Compound; Space group; System; Method; Remark; Result; observed
orthorhombic LaCo₃Si₂; Imma; -; r²SCAN; -; magnetization M 0.00 μB/atom; -
InNbO4; Pnc2; -; r2SCAN+U; -; V/N 12.2 Å3/atom; InNbO4 (P2/c): volume 11.96 Å³/atom (diffraction)
CsPb2GaO6; C2/m; -; r2SCAN+rVV10; -; K0 52 GPa; -
tetragonal ScMnH₄; P4/mmm; -; r²SCAN; -; "maximum magnetic moment on an individual atom 3.44 μ_B; magnetic polarization J 0.00 T; abs((N_↑ − N_↓)/(N_↑ + N_↓)) at EF 0.0 %; min(E_non-FM) − EFM -132 meV per magnetic atom"; -
monoclinic SrCoSi₂O₆; C2/c; pH: 7; a Pourbaix diagram (r2SCAN+U, with tabulated energies of ions and oxides); -; "Pourbaix decomposition energy at pH 7 and 0.6 V 0.11 eV per atom; fraction of non-O, non-H atoms dissolved or released as gas at pH 7 and 0.6 V 100 %; PBR based on oxygen-containing solid products (pH 7, 0.6 V) 0.0"; -
Li2CuF4; P21/c; -; r²SCAN; -; theoretical Eg^dir 1.51 eV; -
tetragonal NaCuSe; P4/nmm; -; r²SCAN; -; r2SCAN electronic dielectric constant 7.17; -
cubic TiFeCoAl; F4̄3m; -; r²SCAN; -; K0 207 GPa; -
monoclinic CaCrRhO₄; P2₁/m; -; r2SCAN+U; -; "FM stabilisation energy with both spin configurations on a common structure -27.7 meV per magnetic atom; change in ferromagnetic stabilization energy per 1% increase in volume 2.11 meV per magnetic atom; (V_↑↑ − V_↑↓)/V_↑↓ 0.28 %; local moment size ratio mFM/m_AFM 1.01; relative decrease in the AFM stabilization energy for a 1% volume expansion 7.6 %; energy difference EFM − E_AFM at the same geometry 28 meV per magnetic atom"; -
tetragonal RbBeVS₄; I4̄; -; r2SCAN+rVV10; -; "density 2.75 g/cm^3; E_hull (compound itself excluded from the hull) 34 meV atom⁻¹; E_coh per atom 4.30 eV per atom"; -
orthorhombic K₂LiVSe₄; Fddd; -; PBE; -; "density 3.13 g/cm^3; E_coh per atom 3.47 eV per atom"; -
KFeCoAs2; P4/nmm; -; r²SCAN; -; "density 5.02 g/cm^3; E_hull (compound itself excluded from the hull) 21 meV atom⁻¹; E_coh per atom 3.56 eV per atom; density of states at the Fermi energy 0.27 per eV per atom"; -
CaCoC; P42/mmc; no spin; r²SCAN; -; V/N 15.6 Å3/atom; -
LiNi2Ga4; P4/mmm; -; r²SCAN; -; magnetization M 0.00 μB/atom; -
triclinic La₆OsI₁₀; P1̄; -; r2SCAN+rVV10; -; maximum magnetic moment on an individual atom 0.13 μ_B; -
Li3Sc3Pd2Sn3; P3m1; -; r²SCAN; -; V/N 18.2 Å3/atom; -
cubic Na₃TaTe₄; P4̄3m; -; G0W0@r2SCAN, before the exciton; -; theoretical Eg (G0W0, no excitonic correction) 3.83 eV; -
tetragonal CsCu₄Se₃; P4/mmm; -; r2SCAN+rVV10; -; magnetization M 0.00 μB/atom; -
rhombohedral U₅P₂S₃; R3̄m; anion: P; r²SCAN; -; hydrolysis energy (forming PH₃) -1.34 eV per H₂O; -
tetragonal Eu₂O₂(SO₄) (europium oxysulfate); I4̄2m; -; r²SCAN; the magnetic order is undecided; "maximum magnetic moment on an individual atom 5.98 μ_B; magnetic polarization J 1.16 T; min(E_non-FM) − EFM 0.6 meV per magnetic atom"; -
rhombohedral Li₄SiO₄ (tetralithium silicate); R3m; -; HSE06; -; "theoretical Eg^dir 7.62 eV; density 2.50 g/cm^3"; Li4SiO4 (P21/m): density 2.39 g/cm³ (298 K)
cubic CoMnI; F4̄3m; -; r2SCAN+rVV10; -; "density 7.74 g/cm^3; E_coh per atom 2.90 eV per atom; density of states at the Fermi energy 0.08 per eV per atom"; -
rock-salt praseodymium monophosphide; -; -; PBE; 4f moments left out; magnetization M 0.00 μB/atom; -
TlLu5Se8; C2/m; -; r2SCAN+rVV10; -; magnetization M 0.00 μB/atom; -